r2SCAN+U predicts that Cr1 Dy2 O7 Sb1 (Imma, orthorhombic) (remark: 4f moments left out; the magnetic order is undecided) has a max. atomic moment of 2.48 μB, a magnetisation μ<sub>0M</sub> of 0.27 T and an energy advantage of parallel spin alignment over the best alternative arrangement of 0.0 meV per magnetic atom.
HSE06 predicts that Br1 Sc1 Se1 (R3m, rhombohedral) has a calculated VBM–CBM gap of 3.0 eV.
r2SCAN+U gives Co1 Cs1 F6 (C2/m, monoclinic) a magnetic moment of 0.0 Bohr magnetons per atom.
r2SCAN gives Pb1 Pd1 Pt7 Re1 (I4/mmm, tetragonal) a G of 68 GPa and a modulus of elasticity in tension of 187 GPa.
r2SCAN+rVV10 gives Ge11 Mg2 O30 Pb6 (P3, trigonal) a cell volume per atom of 13 Å^3/atom.
r2SCAN gives In2 Sc3 Zr15 (Pm, monoclinic) a max. atomic moment of 0.38 μB, a magnetisation μ<sub>0M</sub> of 0.03 T, an absolute spin polarisation at the Fermi level of 9 % and an energy advantage of parallel spin alignment over the best alternative arrangement of 2 meV per magnetic atom.
r2SCAN+U predicts that Co2 O5 Rb2 (Cmc2<sub>1</sub>, orthorhombic) has a max. atomic moment of 2.78 μB, a magnetisation μ<sub>0M</sub> of 0.00 T and an energy advantage of parallel spin alignment over the best alternative arrangement of -419 meV per magnetic atom.
r2SCAN predicts that CaB6C2 (Cmmm) has a magnetic moment of 0.0 Bohr magnetons per atom.
r2SCAN with independent particles and G0W0's gap, at long wavelengths predicts that calcium nitride (R-3c, rhombohedral) (gap: G0W0, wavelength: 589, thickness: 500) has a n(0) (IPA) of 2.37 and a zero-frequency birefringence at the independent-particle level of 0.203.
r2SCAN gives NaLu2CuS4 (C2/m) a mass per unit volume of 5.61 g/cm^3, a ΔE vs. competing phases of 40 meV/atom and a cohesive energy (E<sub>coh</sub>) of 4.97 eV atom⁻¹.
r2SCAN predicts that Os1 Rh2 Tc2 (R3m, rhombohedral) has a magnetic moment of 0.0 Bohr magnetons per atom.
r2SCAN gives Lu2 Pa1 S4 (P2/m, monoclinic) a G of 48 GPa and a modulus of elasticity in tension of 117 GPa.
r2SCAN predicts that Mg1 Pd2 Zn1 (P4/mmm, tetragonal) has a magnetic moment of 0.0 Bohr magnetons per atom.
r2SCAN gives Al2 Ca1 (P6/mmm, hexagonal) a G of 41 GPa and a modulus of elasticity in tension of 95 GPa. When Al2 Ca1 (Fd-3m) is measured, the Young's modulus is 85.5 GPa (nanoindentation).
r2SCAN+U predicts that Li2 Mo1 O5 Y2 (P-1, triclinic) has a calculated VBM–CBM gap of 1.4 eV.
r2SCAN predicts that GdAg4Ge2 (Cmmm) has a mass per unit volume of 9.10 g/cm^3, a ΔE vs. competing phases of 36 meV/atom, a cohesive energy (E<sub>coh</sub>) of 3.58 eV atom⁻¹ and an electronic DOS g(E<sub>F</sub>) of 0.31 per eV per atom.
r2SCAN+U predicts that elpasolite Cs<sub>2</sub>KCoF<sub>6</sub> has a mass per unit volume of 4.35 g/cm^3 and a ΔE vs. competing phases of -45 meV/atom.
r2SCAN+rVV10 gives Br1 Hf2 Nb1 O6 (Ama2, orthorhombic) a magnetic moment of 0.0 Bohr magnetons per atom.
r2SCAN gives Cs1 Sb1 Zn1 (P4/nmm, tetragonal) a mass per unit volume of 5.26 g/cm^3, a cohesive energy (E<sub>coh</sub>) of 2.02 eV atom⁻¹ and an electronic DOS g(E<sub>F</sub>) of 0.148 per eV per atom.
PBE0 gives F6 In1 Na1 Tl2 (P-3m1, trigonal) a magnetic moment of 0.0 Bohr magnetons per atom.
r2SCAN predicts that CeNi2P2 (I4/mmm) has a max. atomic moment of 0.70 μB, a magnetisation μ<sub>0M</sub> of 0.00 T, an absolute spin polarisation at the Fermi level of 0.0 % and an energy advantage of parallel spin alignment over the best alternative arrangement of -4 meV per magnetic atom.
r2SCAN+rVV10 gives Os1 Rh1 Sb5 Se1 (P1, triclinic) a heat of formation of -0.3 eV atom⁻¹.
r2SCAN gives Co1 Fe1 N2 (I-42d, tetragonal) a mass per unit volume of 5.77 g/cm^3, a ΔE vs. competing phases of 136 meV/atom, a cohesive energy (E<sub>coh</sub>) of 4.72 eV atom⁻¹ and an electronic DOS g(E<sub>F</sub>) of 0.29 per eV per atom.
r2SCAN+U+rVV10 gives cesium nickel trichloride (P6<sub>3</sub>/mmc, hexagonal) a mass per unit volume of 3.82 g/cm^3 and a ΔE vs. competing phases of -57 meV/atom.